Simulation summary

monoclinic wolframite scandium niobate, silicon dopant on an oxygen site (Si(O)) (next to 2 Nb and 1 Sc), dopant: Si, 6.25% | HISS | calculated widest gap near the Fermi level: 3.163 eV | calculated gap between filled and empty levels: 2.055 eV [experiment: undoped ScNbO4 (monoclinic wolframite-type, P2/c): band gap 4.8 eV (powder, UV-vis diffuse reflectance)]
B2 VRu [Pm-3m], Ge substituting for V, 1 in 16 | PBEsol+DMFT | largest lasting moment of a d shell in the paramagnet: 0.461 μB | largest instantaneous moment of a d shell: 1.896 μB
monoclinic hafnium zirconium titanium selenide (Hf2ZrTiSe8) [P2] | HSE06+D3 | volume: 24.8 Å³/atom
Hf2Rh2In [P4/mbm], (100) surface, 7.5 Å film | N12 | work function: 3.56 eV
monoclinic Sc5GeTe5 [C2/m] | HSE | density of states within about 0.4 eV of the Fermi level: 0.247 states/eV per atom
tetragonal Li2MgGeTe4 [I-4], bromine dopant on a tellurium site (Br(Te)), substitution level 1/16 | HSE | lattice constant a: 6.413 Å | lattice constant c: 12.23 Å | mean distance from the doped site to its 4 nearest neighbours: 2.749 Å | change in volume per atom: 0.311 %
hexagonal cobalt hafnium germanide (Co6HfGe4) [P-6m2] | GGA-PBEsol | density of states within about 0.4 eV of the Fermi level: 0.782 states/eV per atom
tetragonal Mg2SnSiP4 [I-4] | r2SCAN+rVV10 | calculated smallest direct gap: 1.906 eV
ScCuSSe [C2/m], (100) surface, 6.2 Å film | GGA-PBEsol | surface energy: 0.37 J/m2
Li3CuCl4 [R3m], O substituting for Cl (site 4 of 4), 1 in 16 | RS-DDH | calculated gap between filled and empty levels: 0.000 eV | net spin moment of the cell: 1 μB | largest spin moment on one atom: 0.384 μB
α-tellurium dioxide, rhenium dopant on a tellurium site (Re(Te)), substitution level 1/8 | r²SCAN (remark: doubtful: the result may have an error that comes from the set-up or the analysis) | largest spin moment on one atom: 1.645 μB
orthorhombic barium magnesium fluoride(010) slab [Cmcm], slab thickness = 21.6 Å | LDA (remark: doubtful: it includes the strain energy of another functional's geometry) | surface energy: 0.36 J/m2
monoclinic CaCuGa2Sn intermetallic [C2] | N12 | density of states within about 0.4 eV of the Fermi level: 0.236 states/eV per atom
monoclinic nickel gold telluride (NiAuTe4) [P2/m] | MS1 | density of states within about 0.4 eV of the Fermi level: 0.512 states/eV per atom
Mg3YSc3 [P63/m], (0001) surface, 10.5 Å film | HSE03 | density of states within about 0.2 eV of the Fermi level: 1.404 states/eV per atom
monoclinic Pt5Ni7 intermetallic [C2/m] | HSE (remark: doubtful: it includes the strain energy of another functional's geometry) | formation energy: -0.29 eV/atom
Au2Sn [I4/mmm], (100) surface, 13.0 Å film | r2SCAN+SOC | work function: 4.62 eV
tetragonal AcZnPO(100) slab [P4/nmm], slab thickness = 14.3 Å | GGA-PBEsol | surface energy: 0.93 J/m2
Sr5Ca2 [C2/m], (010) surface, 8.7 Å film | r²SCAN | mean distance to the nearest neighbour: 4.096 Å | distance between the film's outermost nuclei: 6.034 Å | shortest distance between two atoms: 4.006 Å
orthorhombic Cu4CaCdSi2Te8 [Amm2] | HSE | volume: 29.1 Å³/atom
orthorhombic rubidium cobalt nickel sulfide (Rb2Co2NiS4) [Fmmm], neutral missing nickel atom (v(Ni)), 36-site supercell, all Δμ = 0 relative to the elemental phases | GGA-PBEsol | formation energy: 1.81 eV
cubic nickel zinc carbide (Ni6Zn2C) [Fm-3m], aluminum dopant on a zinc site (Al(Zn)), substitution level 1/8 | SevenNet-0 (machine-learned potential) | substitution energy: -0.93 eV
tetragonal Rh4PtGa5 intermetallic [P4/mmm], (110)-oriented surface, slab thickness = 6.2 Å | r2SCAN+SOC (remark: doubtful: it includes the strain energy of another functional's geometry) | surface energy: 1.43 J/m2
tetragonal Mg2ZrFeRh4 intermetallic [P4/mmm] | SOGGA | magnetic moment: 0.53 μB/atom